DFT results

crystal	space group	case	measured	method	remark	result
KTlAgTaSe4	I222	on the lattice of KTlInTaSe4	-	r2SCAN	without LO-TO splitting	highest-frequency Γ mode without LO–TO splitting 258 1/cm
K2LiAlH6	Fm-3m	at 1.5 GPa	-	LDA	without LO-TO splitting	highest-frequency Γ mode without LO–TO splitting 1542 1/cm
rock-salt ZrN	Fm-3m	-3% biaxial strain in the (111) plane	unstrained ZrN (Fm-3m): volume = 11.99 Å³/atom (diffraction)	r2SCAN	-	atomic volume 11.6 Å^3/atom
SrMg₂Ti₂O₇	#44	-1% uniaxial strain along [100]	-	r2SCAN	-	strain energy per atom 0.842 meV atom⁻¹; applied uniaxial stress (σ > 0 for tension) -2.423 GPa